DFT results

Crystal  Symmetry  Case  measured  Method  Remark  Result
Fe2Pt5Ni3  C2/m  +2% uniaxial strain along [010]  -  MACE-MPA-0 (machine-learned potential)  -  average volume per atom 13.8 Å3/atom
AcCd2BiO6  R3  -1.2% (0001) biaxial strain  -  MACE-MPA-0 (machine-learned potential)  -  average volume per atom 15.7 Å3/atom
InCuTiCl6  P312  -1.5% biaxial strain in the (0001) plane  -  PBEsol+DMFT  -  largest paramagnetic-state d-shell local moment at long times 0.078 Bohr magnetons; max. instantaneous d moment 1.264 Bohr magnetons
Co3NiCu2  P4mm  -  -  PET-OMat-S (machine-learned potential)  -  average volume per atom 11.2 Å3/atom
WMoS3Te  -  nanosheet, strained +3.2% along both in-plane axes  -  optB88-vdW  doubtful  ionization energy 5.88 eV
TaVGe  Imma  -1.6% uniaxial strain along [100]  -  DFT (PBEsol)  -  DOS near EF (about ±0.2 eV) 0.711 states/eV per atom; E_strain 2.712 meV/atom; uniaxial stress (tension positive) -3.785 GPa
Fe3Mn3Pt2Ni2  Pm  -  -  DFT (PBEsol)  -  DOS near EF (about ±0.2 eV) 1.206 states/eV per atom; spin polarization around the Fermi energy 9.11 %; largest atomic spin magnetic moment 2.608 Bohr magnetons
Sc4HfTaCo6  I4/mmm  -  -  AM05  -  net spin moment 0.20 μB/atom
TiTa2VS8  P2/m  same cell size and shape as HfTa2VS8  -  r²SCAN+D3(BJ)  -  DOS near EF (about ±0.4 eV) 0.436 states/eV per atom; spin polarization around the Fermi energy 33.90 %; largest atomic spin magnetic moment 1.669 Bohr magnetons
Cu3Mg  Pm-3m  same cell size and shape as Cu3Ag  -  optB86b-vdW  -  Hill-averaged Poisson ratio 0.318; polycrystalline P-wave velocity 4.911 km s⁻¹; polycrystalline transverse sound velocity 2.537 km s⁻¹; θD from elastic constants 358.7 K
MgMnF6  Fm-3m  parallel spins  -  DFT (PBEsol)  -  average volume per atom 13.5 Å3/atom
M'-LuTaO4  P2/c  +2% biaxial strain in (100), no Poisson relaxation  -  HSE06 hybrid DFT  -  calculated minimum direct band gap 6.038 eV
MgZnAsH  R-3m  -  -  DFT (PBEsol)  -  directionally averaged hole effective mass (harmonic mean) 0.715 m₀
wolframite-type FeVO4  P2/c  -  FeVO4 (P-1): optical gap = 2.1 eV  PBEsol+DMFT  -  calculated band gap 1.46 eV
FeSb2O6  P-31c  -  -  DFT (PBEsol)  -  average volume per atom 11.4 Å3/atom
Ni2Ag2In5Bi  P3m1  P = 2 GPa  -  DFT-LDA  doubtful  DOS near EF (about ±0.2 eV) 0.474 states/eV per atom
CoPd4Ni2Fe  P4mm  -  -  DFT (PBEsol)  -  net spin moment 0.96 μB/atom
C2H2N2S2  Pbca  -  -  rev-vdW-DF2  -  calculated band gap 2.70 eV
TiPtS2Se2  P-3m1  -  -  rVV10  -  Hill shear modulus 23.59 GPa; Young's modulus (Voigt–Reuss–Hill average) 60.08 GPa; C11 123.8 GPa; C12 39.72 GPa; C13 23.58 GPa; C33 41.03 GPa
TaFe4Cd  F-43m  -  -  MACE-MPA-0 (machine-learned potential)  -  polycrystalline P-wave velocity 5.313 km s⁻¹; polycrystalline transverse sound velocity 2.793 km s⁻¹; θD from elastic constants 389.4 K
Co4AgTi5  P4/mmm  -  -  r2SCAN meta-GGA  -  DOS near EF (about ±0.2 eV) 0.618 states/eV per atom; spin polarization around the Fermi energy 59.24 %; largest atomic spin magnetic moment 1.363 Bohr magnetons
BaAu4Bi4  I4/m  -  -  DFT-LDA  -  average volume per atom 26.4 Å3/atom
Ba2Zr2N5  P4/mmm  -  -  DFT (PBEsol)  -  E_f -0.90 eV per atom
CO2  Pbcn  -  CO2 (Pa-3): volume = 14.82 Å³/atom (150 K, diffraction)  SevenNet-l3i5+D3(BJ) (machine-learned potential)  -  average volume per atom 14.4 Å3/atom